formula, symmetry, case, functional, remark, result, experiment
L12 PtPd3, "Pm-3m, No. 221", "neutral missing Pd atom (VPd), Pt-rich limit, 32-atom supercell", DFT (PBE), -, formation energy 1.08 eV, -
ZnCdSb3I, "Cc, No. 9", -, DFT-LDA, -, elastic Debye temperature 181.8 K, -
B2 NiAl, Pm-3m, "(110) surface, 12.1 Å film", DFT (PBE), -, density of states within about 0.2 eV of the Fermi level 0.445 states/eV per atom, -
monoclinic GaInO3, "C2/m, No. 12", "(0 0 1) facet, 11.8 Å thick film", DFT-LDA, -, calculated smallest direct gap 0.593 eV, "bulk GaInO3 (β-Ga2O3 type, C2/m): band gap 3.3 eV (approximate)"
quartz-type germanium dioxide, -, "(0001) facet, 5.7 Å thick film", r2SCAN meta-GGA, -, surface energy 1.91 J/m², -
Ga3P2N, Cmc21, -, DFT (PBEsol), -, volume 16.7 Å³ per atom, -
BN (boron nitride), "P-6m2, No. 187", "neutral missing N atom (VN) (site 1 of 2), calculated in a cell of 36 atoms", r²SCANh, -, calculated widest gap near the Fermi level 2.785 eV; calculated gap between filled and empty levels 0.959 eV; net spin moment of the cell 1 μB; largest spin moment on one atom 0.103 μB, undoped BN (P-6m2): optical gap 6.04 eV (deep-UV cryogenic micro-photoluminescence of the exciton)
fcc titanium, -, -, WC, -, density of states within about 0.2 eV of the Fermi level 1.652 states/eV per atom; mean Fermi velocity 3.561 10⁵ m/s, -
BaSrTi2O6 (BST50), "Amm2, No. 38", "neutral missing O atom (VO) (site 2 of 4), calculated in a cell of 30 atoms", DFT (PBE), -, mean outward shift of the defect site's first shell of neighbours 0.116 Å; largest shift of a host atom 0.135 Å, -
tetragonal zirconium dihydride, -, "neutral H self-interstitial (H_i), calculated in a cell of 24 atoms", r2SCAN meta-GGA, -, largest shift of a host atom 0.045 Å, -
Sn2TiS4Se2, "P3m1, No. 156", "Sn-site Al (AlSn) (next to 3 S and 3 Se), Al doping level: 12.5%", DFT-LDA, doubtful, net spin moment of the cell 0.000 μB; largest spin moment on one atom 0.000 μB, -
CdAg3, "P63/mmc, No. 194", -, DFT (PBE), doubtful: it includes the strain energy of another functional's geometry, formation energy -0.02 eV per atom, -